TlSe-type InTe: calculated and measured properties

### Band gap
| source | value | notes |
|---|---|---|
| MS0 | 0.00 eV | calculated |
| hybrid DFT (HSE06) | 0.33 eV | calculated |
| mBJ | 0.23 eV | calculated |
| rev-vdW-DF2 | 0.00 eV | calculated |
| revPBE | 0.25 eV | calculated |
| DFT (LDA) | 0.00 eV | calculated |
| optB86b-vdW | 0.00 eV | calculated |
| DFT (r2SCAN) | 0.19 eV | calculated |
| DFT-PBE | 0.00 eV | calculated |
| LAK | 0.37 eV | calculated |
| DFT-PBEsol | 0.00 eV | calculated |
| MS2 | 0.00 eV | calculated |
| WC | 0.00 eV | calculated |
| HISS | 0.45 eV | calculated |
| experiment | 0.22 eV | polycrystal, optical absorption |
| experiment | 0.4 eV | tetragonal TlSe-type, 77 K, scanning tunnelling spectroscopy |

### Formation energy
| source | value | notes |
|---|---|---|
| MACE-MPA-0 (machine-learned potential) | -0.318 eV/atom | calculated |
| DFT (LDA) | -0.27 eV/atom | calculated |
| N12 | -0.23 eV/atom | calculated |
| hybrid DFT (HSE06) | -0.376 eV/atom | calculated |
| SevenNet-0 (machine-learned potential) | -0.319 eV/atom | calculated |
| MS0 | -0.243 eV/atom | calculated |
| PET-MAD-S 1.6 (machine-learned potential) | -0.397 eV/atom | calculated |
| r²SCAN+rVV10 | -0.371 eV/atom | calculated |
| DFT-PBE | -0.289 eV/atom | calculated |
| PET-OMat-S (machine-learned potential) | -0.309 eV/atom | calculated |
| WC | -0.285 eV/atom | calculated |
| DFT-PBEsol | -0.254 eV/atom | calculated |
| DFT (r2SCAN) | -0.387 eV/atom | calculated |
| RPA@r²SCAN | -0.383 eV/atom | calculated |
| experiment | -17.2 kcal/mol, or -0.373 eV/atom | formation enthalpy, 298 K |